First-principles data

DFT-HSE06 run on tetragonal CdAu5P (#123) (remark: doubtful: it includes the strain energy of another functional's geometry) finished: heat of formation = 0.0 eV/atom
DFT-r2SCAN run on wolframite-type FeVO4 (P2/c) finished: directionally averaged hole effective mass (harmonic mean) = 0.879 m_e, maximum site-projected spin moment = 4.046 Bohr magnetons [measured: FeVO4 (P-1): ordered moment 4.51 μB (for Fe, the largest of three sites, along the ellipse's major axis, at 2 K, by neutron diffraction)]
DFT (LDA) run on trigonal Hf2NbSe3Te3 (#156), ε_biax = -1% in the (0001) plane finished: density of states within about 0.2 eV of the Fermi energy = 0.447 states/eV per atom
DFT-HSE06 run on orthorhombic Ni2InSn (#40), pressurized to 4 GPa finished: computed bandgap energy = 0.0 eV
MACE-MPA-0 (machine-learned potential) run on Ag3Cd2PO6 (C2/m) (remark: without LO-TO splitting) finished: maximum zone-center phonon frequency (no LO-TO splitting) = 659 cm-1
DFT-HSE06 run on orthorhombic Ti3Sn (#63), ε_biax = -1.5% in the (001) plane finished: density of states within about 0.2 eV of the Fermi energy = 0.615 states/eV per atom, energy relative to the unstrained structure = 6.921 meV/atom, average of the two in-plane principal stresses (tension taken as positive) = -4.323 GPa
r2SCAN+D3(BJ)-ATM+SOC run on monoclinic Al5N3As2 (#5) finished: electron effective mass = 0.30 m_e
PET-MAD-S 1.6+D3(BJ) (machine-learned potential) run on monoclinic Cs2Ag2ZrSe4 (#5) finished: heat of formation = -1.1 eV/atom
LDA (VWN) run on LaTiNi2Ge2 (P-3m1) finished: density of states within about 0.2 eV of the Fermi energy = 0.657 states/eV per atom
DFT-r2SCAN run on tetragonal LuAgOSe (#129) finished: θD from the mean sound velocity = 274.7 K
DFT-r2SCAN run on In2CO (R-3m), -0.8% biaxial strain in the (0001) plane finished: density of states within about 0.2 eV of the Fermi energy = 0.100 states/eV per atom, energy relative to the unstrained structure = 1.780 meV/atom, average of the two in-plane principal stresses (tension taken as positive) = -2.243 GPa
DFT (LDA) run on tetragonal TiPdAu (#107), -3% uniaxial strain parallel to [110] finished: cell volume per atom = 15 Å^3/atom
AM05 run on PbS (I4/mmm) finished: cell volume per atom = 26 Å^3/atom [measured: PbS (Fm-3m): volume 25.91 Å³/atom (150 K, diffraction)]
DFT-r2SCAN run on monoclinic Ca2CrSbO6 (#12), moments aligned in the same direction finished: maximum site-projected spin moment = 2.817 Bohr magnetons [measured: Ca2CrSbO6 (P21/c): ordered moment 2.564 μB (for Cr, 2 K, neutron powder diffraction)]
rev-vdW-DF2 run on orthorhombic Al2GaPAs2 (#44) finished: cell volume per atom = 23 Å^3/atom
DFT-r2SCAN run on L11 PtCu (#166), ε_biax = +1.6% in the (10-10) plane finished: c-axis lattice parameter = 13.01 Å, mass density = 15.45 g/cm3, mean NN distance = 2.677 Å, minimum distance from Pt to its nearest neighbors = 2.677 Å, longest Pt bond length in the first coordination shell = 2.761 Å, strain along the (10-10) plane normal = -1.319 % [measured: unstrained PtCu (L1_1 (rhombohedral, ordered), R-3m): a = 2.7, c = 12.9 Å; unstrained PtCu (hongshiite, R-3m): density 15.75 g/cm³]
PET-MAD-S 1.6 (machine-learned potential) run on cubic Mo2ZnO4 (#227), ε = +1.5% along [110], all other strain components zero finished: energy relative to the unstrained structure = 1.904 meV/atom, σ (uniaxial, tension positive) = 3.579 GPa
DFT-HSE06 run on tetragonal In2BAl2P5 (#119) finished: computed bandgap energy = 1.4 eV
HSE06+BSE run on trigonal AlAsSiS (#156) finished: median photon energy of the optical transitions = 4.788 eV
DFT-HSE06 run on BaAuGa2 (Cmcm) finished: computed bandgap energy = 0.0 eV
DFT-PBEsol run on orthorhombic Mo3Ga4 (#71) finished: density of states within about 0.2 eV of the Fermi energy = 0.528 states/eV per atom
DFT (LDA) run on CoPS3 (C2/m) finished: density of states within about 0.2 eV of the Fermi energy = 0.535 states/eV per atom
DFT-PBEsol run on TaNbInB (P-3m1) finished: elastic modulus C33 = 275.2 GPa, elastic modulus C44 = 115.7 GPa, νH = 0.252, longitudinal wave speed cL in a polycrystal = 5.331 km/s, shear sound speed (polycrystalline) = 3.070 km/s, θD from the mean sound velocity = 402.3 K
PET-OMAD-S (machine-learned potential) run on cubic Cs2LiBiCl6 (#225), using the Cs2LiInCl6 cell parameters finished: bulk elastic modulus = 33 GPa
SCAN run on YNi2In (P63/mmc) finished: density of states within about 0.2 eV of the Fermi energy = 0.668 states/eV per atom
DFT-HSE06 run on rhombohedral ZrTiPd2Si2 (#160), ε_biax = +2.4% in the (11-20) plane finished: unit-cell parameter a = 4.252 Å, c-axis lattice parameter = 21.12 Å, mass density = 6.286 g/cm3, mean NN distance = 2.548 Å, minimum distance from Si to its nearest neighbors = 2.523 Å, longest Si bond length in the first coordination shell = 3.060 Å
DFT-PBEsol run on tetragonal ZnY2GeN4 (#121) finished: elastic modulus C13 = 111.6 GPa, elastic modulus C33 = 156.2 GPa, elastic modulus C44 = 25.48 GPa, νH = 0.393, longitudinal wave speed cL in a polycrystal = 5.588 km/s, shear sound speed (polycrystalline) = 2.345 km/s
r2SCAN-L run on antiperovskite Ca3SnO (#221), +0.75% uniaxial strain parallel to [111] (remark: doubtful: the gap is so narrow that the bands may be crossed or inverted) finished: computed direct gap Eg,dir = 0.144 eV
DSH run on C6H4Br2O2Se (Pc) finished: computed bandgap energy = 5.7 eV
r2SCAN+D3(BJ) run on triclinic C10H7N3 (#2), ε_biax = +1.2% in the (010) plane finished: longest H bond length in the first coordination shell = 1.084 Å, strain along the (010) plane normal = -1.201 %
DFT-r2SCAN run on monoclinic Ag4CuIn3 (#10) finished: density of states within about 0.2 eV of the Fermi energy = 0.247 states/eV per atom
DFT-PBEsol run on cubic Pd7Al (#225) finished: computed bandgap energy = 0.0 eV